Calculations on cubic LuCo4Au in F-43m with GGA-PBEsol yield a lowest zone-center optical phonon frequency (negative if imaginary) of 108.3 1/cm.
With GGA-PBEsol, we obtain for trigonal Pt2CuB in P-3m1 a N(E) within ~0.2 eV of E_F of 0.210 states/eV per atom, a Fermi-surface average of v_F of 7.206 10⁵ m/s, a shear modulus (VRH average) of 40.73 GPa, an aggregate Young's modulus Y (VRH) of 114.5 GPa, an elastic constant C11 of 235.7 GPa and an elastic constant C12 of 170.4 GPa.
Measurements on unstrained ZnGeP2 (I-42d) find a band gap of 2.2 eV. With HISS+SOC, we obtain for chalcopyrite zinc germanium diphosphide in I-42d (applied [100]–[001] shear of +2.25%) a calculated E_gap of 2.07 eV.
With r2SCAN+D3(BJ)-ATM, we obtain for trigonal SrMgO2 in P3_121 a CBM effective mass of 0.41 m₀.
With r²SCAN, we obtain for tetragonal SrMgZnGa2 in I-4m2 (under 4 GPa pressure) a lowest zone-center optical phonon frequency (negative if imaginary) of 103.0 1/cm.
Calculations on WRuIr2 in Amm2 with r²SCAN yield a cell volume per atom of 14.3 Å³/atom.
With r²SCAN, we obtain for tetragonal Fr2NbSeCl5 in I4mm (-1.5% [001] uniaxial strain) (remark: without LO-TO splitting) a highest phonon wavenumber at q = 0 (without LO–TO splitting) of 341 1/cm.
With LDA, we obtain for monoclinic YInGaAlP4 in Pm a cell volume per atom of 23.3 Å³/atom.
With vdW-DF3-opt2, we obtain for rhombohedral HfTa3Ti6Ir2 in R3m a cell volume per atom of 16.7 Å³/atom.
With r2SCAN+D4, we obtain for α-silver aluminium oxide ((10-10)-plane biaxial strain: +1.6%) a strain-induced change in total energy of 7.491 meV atom⁻¹ and an average in-plane stress (tensile positive) of 6.647 GPa.
Calculations on Ni2In-type Mg2Sn in P63/mmc with GGA-PBEsol yield a ρλ product along [001] of 10.23 10⁻¹⁶ Ω m².
Calculations on tetragonal MoCuAl4 in I4/mmm with GGA-PBEsol yield an elastic constant C33 of 284.7 GPa, an elastic constant C44 of 76.63 GPa, an orientationally averaged unscreened plasma frequency of 4.279 eV, a bare in-plane plasma frequency ω_p,ab of 4.101 eV, a c-axis Drude plasma frequency of 4.614 eV and a ⟨ρλ⟩ (orientational average) of 23.85 10⁻¹⁶ Ω m².
Calculations on monoclinic SnSi3 in Cm with r²SCAN yield a calculated E_gap of 0.34 eV.
With GGA-PBEsol, we obtain for orthorhombic LaTi3 in Cmmm a lowest zone-center optical phonon frequency (negative if imaginary) of 54.11 1/cm.
Calculations on tetragonal Ta4WCr in P4/mmm with MS1 yield a cell volume per atom of 16.2 Å³/atom.
Calculations on orthorhombic Y2S2BrI in Pmm2 (lattice fixed to that of Sc2S2BrI) with LDA yield a calculated minimum direct energy gap of 1.560 eV.
Measurements on TiPt3 (P-3m1) find a volume of 14.61 Å³/atom (diffraction). Calculations on tetragonal TiPt3 in I4/mmm with HSE06 yield a cell volume per atom of 15.0 Å³/atom.
Calculations on tetragonal Zn2PtAg in P4/mmm with r²SCAN yield a cell volume per atom of 14.7 Å³/atom.
Calculations on orthorhombic YPdAuAg in F222 with r²SCAN (remark: doubtful: it relaxed to a cell whose proportions differ from the given one's by over 8%) yield a cell volume per atom of 19.0 Å³/atom.
Calculations on hexagonal ScZrN in P-6m2 ((11-20)-plane biaxial strain: +1.5%, cell clamped out of plane) with PET-MAD-S 1.6 (machine-learned potential) yield a lowest zone-center optical phonon frequency (negative if imaginary) of 47.64 1/cm.
With GGA-PBEsol, we obtain for tetragonal TiCo2Pt in P4/mmm (remark: doubtful: the run may have ended in a false, metastable or unconverged electronic or spin state) a magnetization M of 0.37 Bohr magnetons per atom.
With HSE12s, we obtain for NiAs-type aluminum monophosphide in P6_3/mmc a lowest zone-center optical phonon frequency (negative if imaginary) of 182.9 1/cm.
With GFN1-xTB (tight binding), we obtain for tetragonal NbSi4C5 in I-4 a N(E) within ~0.2 eV of E_F of 0.987 states/eV per atom, a shear modulus (VRH average) of 85.16 GPa, an aggregate Young's modulus Y (VRH) of 221.0 GPa, an elastic constant C11 of 272.6 GPa, an elastic constant C12 of 126.9 GPa and an elastic constant C13 of 145.5 GPa.
Calculations on tetragonal BeCu2SiTe4 in I-4 with LDA (remark: doubtful: it includes the strain energy of another functional's geometry) yield an E_f of -0.13 eV per atom.